Simulation summary

MACE-MPA-0 (machine-learned potential) gives MnFePtNi (Cmmm) a cell volume per atom of 13.1 Å³ per atom.
PBE0@PBE predicts that LuF3 (P-3m1) (+4.5% shear strain between [1-100] and [11-20]) has a calculated minimum direct band gap of 10.98 eV.
DFT-LDA gives 2H-tungsten diselenide (P63/mmc, hexagonal) (-4.5% axial strain along [0001] at fixed cross-section) a strain energy of 9.266 meV/atom and an axial stress under uniaxial loading (tensile positive) of -3.895 GPa.
Experiment gives GaN (P63mc) a volume of 11.52 Å³/atom (diffraction). GFN1-xTB (tight binding) gives zinc-blende GaN (F-43m) a cell volume per atom of 12.9 Å³ per atom.
DFT (PBEsol) gives tetragonal Nb2CN (P4/mmm, tetragonal) (strained +1.5% in shear between [110] and [001]) a mean Fermi velocity ⟨v_F⟩ of 7.957 10⁵ m/s, a strain energy of 1.084 meV/atom and a shearing stress of 2.167 GPa.
DFT (PBEsol) predicts that monoclinic PtPd2NiSi4 (Pm, monoclinic) has an E_f of -0.63 eV/atom.
DFT (PBEsol) predicts that monoclinic AuAg2Cu2In7 (P2, monoclinic) has a cell volume per atom of 19.9 Å³ per atom.
SevenNet-0+D3(BJ) (machine-learned potential) predicts that orthorhombic La2LuTaO7 (Cmmm, orthorhombic) has an E_f of -3.40 eV/atom.
revTPSS gives trigonal VMoN2 (P-3m1, trigonal) ((0001) in-plane biaxial strain of -1.2%) a calculated bandgap of 0.00 eV.
DFT (PBEsol) predicts that trigonal Si6GeSn5 (P3m1, trigonal) (remark: doubtful) has a c44 of 28.57 GPa, an isotropic Poisson ratio (VRH) of 0.267, a theoretical Vickers hardness (H_v, empirical model) of 4.883 GPa, a longitudinal wave velocity of the polycrystalline aggregate of 4.862 km/s, a transverse wave speed c_T in a polycrystalline solid of 2.740 km/s and a Debye temperature Θ_D from the average sound velocity of 303.2 K.
r2SCAN meta-GGA gives trigonal ordered ZnS0.5Se0.5 (P3m1, trigonal) an E_f of -0.90 eV/atom.
Measurements on unstrained CdCl2 (R-3m) find a refractive index of 1.714 (at 589 nm, least principal value). RPBE+D3 gives rhombohedral cadmium(II) chloride (R-3m, rhombohedral) ((0001) in-plane biaxial strain of +2%) a lowest zone-centre optic mode frequency (negative when imaginary) of 110.8 cm⁻¹, an ε_∞ (isotropic average) of 3.317, a n_∞ (orientational average) of 1.821 and a refractive index difference n_e − n_o of -0.184.
DFT (PBE) predicts that a two-dimensional structure of PbGeS2Se2 has a density of states within about 0.2 eV of the Fermi energy of 0.241 states/eV per atom.
DFT (PBE) predicts that hexagonal La5Pb3 (P63/mcm, hexagonal) ((0001) in-plane biaxial strain of +1.2%) has a cell volume per atom of 35.9 Å³ per atom.
DFT (PBEsol) gives cubic CoRuAl (F-43m, cubic) an E_f of 0.25 eV/atom.
DFT (PBE) gives trigonal LiCrAsBr (P3m1, trigonal) (constrained to the LiCrAsI lattice) a lowest zone-centre optic mode frequency (negative when imaginary) of 68.47 cm⁻¹.
vdW-DF-C09 gives orthorhombic ordered BaZr0.5Ti0.5O3 (Amm2, orthorhombic) a cell volume per atom of 13.9 Å³ per atom.
LDA+U gives tetragonal BaPbTi2O6 (P4/mmm, tetragonal) a cell volume per atom of 12.2 Å³ per atom.
PET-MAD-S 1.6 (machine-learned potential) gives trigonal ordered In0.5Ga0.5As (P3m1, trigonal) a cell volume per atom of 25.7 Å³ per atom.
r2SCAN+rVV10 gives orthorhombic Ti2N2S (Cmc21, orthorhombic) (at p = 4 GPa) a calculated bandgap of 1.66 eV.
MACE-MPA-0 (machine-learned potential) predicts that a two-dimensional structure of HfSeTe (isotropic in-plane strain of +1.5%) has a lowest zone-centre optic mode frequency (negative when imaginary) of 98.18 cm⁻¹.
PET-MAD-S 1.6+D3(BJ) (machine-learned potential) gives Bi2Sb2Se3Te3 (Cm) a lowest zone-centre optic mode frequency (negative when imaginary) of 38.21 cm⁻¹.
DFT (PBEsol) predicts that tetragonal hafnium germanate (P-4m2, tetragonal) (remark: doubtful) has a m_h* (harmonic average over directions) of 1.704 m_e.
DFT (PBE) predicts that Hf4Sn2CN (P-3m1) (remark: doubtful: it includes the strain energy of another functional's geometry) has an E_f of -0.91 eV/atom.
PET-OMat-S (machine-learned potential) gives Mg3ZnO4 (Cmmm) a lowest zone-centre optic mode frequency (negative when imaginary) of 146.5 cm⁻¹.
MS2 predicts that YbReMnSb2 (P3m1) (at 4 GPa) has a cell volume per atom of 21.1 Å³ per atom.
DFT (PBEsol) gives ScY2AlO6 (P-6m2) a cell volume per atom of 12.5 Å³ per atom.
HSE06@PBE gives trigonal ordered W0.5Mo0.5S1.75Se0.25 (P3m1, trigonal) ((0001) in-plane biaxial strain of +1%) a calculated minimum direct band gap of 1.482 eV.
HSE06 hybrid DFT predicts that tetragonal NaSr2SiI (P4mm, tetragonal) has a calculated minimum direct band gap of 0.303 eV.
DFT (PBEsol) predicts that hexagonal nickel nitride (P6322, hexagonal) has a cell volume per atom of 9.5 Å³ per atom.
PET-MAD-S 1.6+D3(BJ) (machine-learned potential) gives trigonal LN (+1.2% [0001] uniaxial strain) a strain energy of 0.932 meV/atom and an axial stress under uniaxial loading (tensile positive) of 2.374 GPa.
DFT (PBEsol) gives Si2HfMo2N5 (R3m) an E_f of -0.65 eV/atom.